DFT results

Crystal & Space group & Case & lab value & Functional & Remark & Result \\
\hline
CaGa₂Se₂Te₂ & Cccm & +3.6% biaxial strain in the (001) plane & - & r2SCAN meta-GGA & - & calculated band gap 1.27 eV \\
CN₃Nb₂Zr₂ & R-3m & - & - & vdW-DF-cx & - & formation energy -1.38 eV per atom \\
MgPbSe₄Zn₂ & I-42m & - & - & GGA-PBEsol & - & volume 26.9 Å³ per atom \\
Co₆Si₄Ti & P-6m2 & at 4 GPa & - & r2SCAN meta-GGA & - & volume 11.2 Å³ per atom \\
B₂GaIn₄P₇ & Imm2 & - & - & MACE-MPA-0 (machine-learned potential) & - & shear modulus (Hill average) 29.18 GPa; Young's modulus (Hill average) 76.87 GPa; Poisson's ratio (Hill average) 0.317; Vickers hardness (empirical estimate) 4.406 GPa; longitudinal speed of sound in a polycrystal 5.013 km/s; transverse speed of sound in a polycrystal 2.593 km/s \\
cupric oxide (CuO) & R3m & - & CuO (C2/c): volume = 10.13 Å³/atom (diffraction) & SevenNet-0 (machine-learned potential) & - & volume 11.6 Å³ per atom \\
Fr₂H₄Ni & I4/mmm & at 4.5 GPa & - & DFT-LDA & - & mean electron effective mass 0.41 electron masses \\
CsInSe₂Zn & Cmme & - & - & MACE-MPA-0 (machine-learned potential) & without LO-TO splitting & highest zone-center phonon frequency 198 cm⁻¹ \\
AlCl₆Y & C2 & +2% biaxial strain in the (001) plane, other dimensions held & - & B3LYP & - & calculated smallest direct gap 6.155 eV \\
LaCuF4 & P4/mmm & - & - & PET-MAD-S 1.6 (machine-learned potential) & - & formation energy -3.22 eV per atom \\
Rh2AlInO8 & P-1 & - & - & r2SCAN meta-GGA & - & density of states within about 0.4 eV of the Fermi level 0.557 states/eV per atom \\
AgCd₂GaS₄ & I-42m & - & - & GGA-PBEsol & - & hole mass (harmonic mean over directions) 0.353 m_e \\
ZrMn4In & F-43m & spins up-up-down-down & - & HSEsol & doubtful: it includes the strain energy of another functional's geometry & energy relative to the parallel start -108.1 meV per Mn atom \\
Fe₃MnPdPt₅ & Pmm2 & - & - & r2SCAN meta-GGA & not the ground state & formation energy -0.36 eV per atom \\
CoCu₂GaSc₄ & R-3m & - & - & r2SCAN+rVV10 & - & volume 16.7 Å³ per atom \\
CSc₅ & R-3m & +4.5% shear strain between [11-20] and [1-100] & - & TM & - & density of states within about 0.2 eV of the Fermi level 1.427 states/eV per atom \\